DFT results

PBE gives AgLi₇O₄ in R3̄m a unit-cell parameter a of 6.015 angstrom, a lattice constant c of 14.78 angstrom, a crystallographic density Dx of 2.371 g/cm³ and an average nearest-neighbor distance of 1.832 angstrom.
r²SCAN predicts that Mg4GeSiO8 in P3m1 has a unit-cell parameter a of 5.955 angstrom, a lattice constant c of 4.856 angstrom, a crystallographic density Dx of 3.630 g/cm³, an average nearest-neighbor distance of 1.802 angstrom, a shortest Si nearest-neighbour distance of 1.625 angstrom and a maximum first-shell bond length around silicon of 1.656 angstrom.
PBE+D3(BJ) gives SSeSn in P1 (+1% (001) biaxial strain) a unit-cell parameter a of 6.564 angstrom, a b-axis lattice constant of 6.565 angstrom, a lattice constant c of 6.969 angstrom, a crystallographic density Dx of 5.232 g/cm³, an average nearest-neighbor distance of 2.635 angstrom and a shortest Se nearest-neighbour distance of 2.708 angstrom.
PBE predicts that AlHO₂ in Pmn2₁ (at p = 5 GPa) has a unit-cell parameter a of 2.841 angstrom, a b-axis lattice constant of 4.206 angstrom, a lattice constant c of 4.714 angstrom, a crystallographic density Dx of 3.538 g/cm³, an average nearest-neighbor distance of 1.359 angstrom and a shortest O nearest-neighbour distance of 1.054 angstrom. Measurements on AlHO2 (Pmn21) find a = 2.832, b = 4.224, c = 4.713 Å (diffraction, on the paper's own axes). Measurements on AlHO2 (δ, Pmn21) at ambient pressure find a density of 3.533 g/cm³.
PBE predicts that Mn₈Ni₄Y in I4/mmm has a unit-cell parameter a of 8.513 angstrom and a lattice constant c of 4.787 angstrom.
PBEsol gives moganite (SiO2) in C2/c a unit-cell parameter a of 13.88 angstrom, a b-axis lattice constant of 4.926 angstrom, a lattice constant c of 8.756 angstrom, a crystallographic density Dx of 2.563 g/cm³, an average nearest-neighbor distance of 1.630 angstrom and a cell angle beta (conventional cell) of 128.7 °. As measured, SiO2 (phase not stated) has a density of 2.65 g/cm³ (crystalline).
PBE gives CuPt-type copper gallium sulfide a unit-cell parameter a of 3.744 angstrom, a lattice constant c of 17.66 angstrom, a crystallographic density Dx of 4.585 g/cm³ and an average nearest-neighbor distance of 2.338 angstrom. Experimentally, CuGaS2 (gallite, I-42d) has a density of 4.35 g/cm³ (calculated from X-ray cell).
PBE predicts that Al₂Ru in I4/mmm has a unit-cell parameter a of 3.154 angstrom, a lattice constant c of 8.475 angstrom, a crystallographic density Dx of 6.106 g/cm³, an average nearest-neighbor distance of 2.609 angstrom, a shortest Ru nearest-neighbour distance of 2.609 angstrom and a maximum first-shell bond length around ruthenium of 3.154 angstrom. Experimentally, Al2Ru (Fddd) has a density of 6.206 g/cm³ (X-ray).
PBEsol gives AsNb₂P in Imm2 (-0.75% (001) biaxial strain) a unit-cell parameter a of 3.329 angstrom, a b-axis lattice constant of 3.377 angstrom, a lattice constant c of 11.53 angstrom, a crystallographic density Dx of 7.470 g/cm³, an average nearest-neighbor distance of 2.534 angstrom and a shortest P nearest-neighbour distance of 2.511 angstrom.
PBE gives Co₁₅CrLa₂Ti in R3m a unit-cell parameter a of 8.435 angstrom and a lattice constant c of 12.29 angstrom.
PBEsol predicts that Al₃AsGaSb₃ in Cm (+2% (100) biaxial strain) has a unit-cell parameter a of 14.01 angstrom, a b-axis lattice constant of 4.358 angstrom, a lattice constant c of 7.539 angstrom, a crystallographic density Dx of 4.334 g/cm³, an average nearest-neighbor distance of 2.587 angstrom and a shortest Al nearest-neighbour distance of 2.477 angstrom.
PBE+U gives Cl₄Gd₂S in C2/c a unit-cell parameter a of 15.43 angstrom, a b-axis lattice constant of 6.425 angstrom, a lattice constant c of 6.974 angstrom and a cell angle beta (conventional cell) of 98.00 °.
PBEsol gives Al₄CoNiPt₂ in I4mm (+2% (001) biaxial strain) a unit-cell parameter a of 4.112 angstrom, a lattice constant c of 12.43 angstrom, a crystallographic density Dx of 9.729 g/cm³, an average nearest-neighbor distance of 2.519 angstrom, a shortest Al nearest-neighbour distance of 2.493 angstrom and a maximum first-shell bond length around aluminum of 3.131 angstrom.
PBEsol predicts that a sheet of CNb₂O₂ has a unit-cell parameter a of 3.104 angstrom, an average nearest-neighbor distance of 2.102 angstrom, a vertical distance between the top and bottom atoms of 4.616 angstrom, a shortest Nb nearest-neighbour distance of 2.082 angstrom and a maximum first-shell bond length around niobium of 2.184 angstrom.
PBEsol predicts that Li₂NbO₆Ta in R3 (uniaxial strain ε = +2.4% along [11̄00]) has a unit-cell parameter a of 5.225 angstrom, a lattice constant c of 13.72 angstrom, a crystallographic density Dx of 5.978 g/cm³, an average nearest-neighbor distance of 1.932 angstrom, a shortest Li nearest-neighbour distance of 2.039 angstrom and a maximum first-shell bond length around lithium of 2.322 angstrom.
LDA gives CGe₄Si₄Zr in R3m (at p = 3 GPa) a unit-cell parameter a of 3.424 angstrom, a lattice constant c of 52.66 angstrom, a crystallographic density Dx of 4.716 g/cm³, an average nearest-neighbor distance of 2.229 angstrom and a mean Zr-site bond distance (CN = 4) of 2.766 angstrom.
r²SCAN gives CuSiO3 in Pmn21 (at 2 GPa) a unit-cell parameter a of 2.827 angstrom, a lattice constant c of 9.465 angstrom, a crystallographic density Dx of 4.013 g/cm³ and an average nearest-neighbor distance of 1.652 angstrom.
PBEsol predicts that Co₃GeMoSi₃ in R3 (at p = 6 GPa) has a unit-cell parameter a of 6.332 angstrom, a lattice constant c of 8.071 angstrom, a crystallographic density Dx of 7.636 g/cm³, an average nearest-neighbor distance of 2.310 angstrom, a shortest Mo nearest-neighbour distance of 2.413 angstrom and a maximum first-shell bond length around molybdenum of 2.815 angstrom.
PBE predicts that BiLi₂O₆P in P4/m (at p = 6 GPa) has a unit-cell parameter a of 5.106 angstrom, a lattice constant c of 3.982 angstrom, a crystallographic density Dx of 5.596 g/cm³, an average nearest-neighbor distance of 1.891 angstrom and a mean P-site bond distance (CN = 6) of 1.767 angstrom.
PBEsol gives wurtzite gallium phosphide in P6₃mc (uniaxial strain ε = -1.6% along [0001]) a unit-cell parameter a of 3.841 angstrom, a lattice constant c of 6.214 angstrom, a crystallographic density Dx of 4.212 g/cm³, an average nearest-neighbor distance of 2.340 angstrom, a shortest P nearest-neighbour distance of 2.340 angstrom and a maximum first-shell bond length around phosphorus of 2.347 angstrom. When GaP (P63mc) is measured, a = 3.842, c = 6.335 Å (nanostructure, synchrotron X-ray diffraction). When unstrained GaP (cubic -43m, F-43m) is measured, the density is 4130 kg/m³, or 4.13 g/cm³.
PBEsol predicts that N₂ScY in C2/m (uniaxial strain ε = -0.8% along [100]) has a unit-cell parameter a of 10.86 angstrom, a b-axis lattice constant of 3.310 angstrom, a lattice constant c of 5.748 angstrom, a crystallographic density Dx of 5.282 g/cm³, an average nearest-neighbor distance of 2.283 angstrom and a shortest Y nearest-neighbour distance of 2.317 angstrom.
PBE gives Co₄Nb₅P₄ in I4/m a unit-cell parameter a of 9.958 angstrom and a lattice constant c of 3.517 angstrom.
rev-vdW-DF2 predicts that Sn2Si3C4Ge in P3m1 (-1.5% biaxial strain in the (0001) plane) has a unit-cell parameter a of 3.120 angstrom, a lattice constant c of 16.84 angstrom, a crystallographic density Dx of 5.172 g/cm³, an average nearest-neighbor distance of 2.033 angstrom, a shortest Si nearest-neighbour distance of 1.855 angstrom and a maximum first-shell bond length around silicon of 1.917 angstrom.
PBEsol gives AlAs₃GaIn₂Sb in Cm a unit-cell parameter a of 14.11 angstrom, a b-axis lattice constant of 4.230 angstrom, a lattice constant c of 7.336 angstrom, a crystallographic density Dx of 5.181 g/cm³, an average nearest-neighbor distance of 2.547 angstrom and a cell angle beta (conventional cell) of 100.0 °.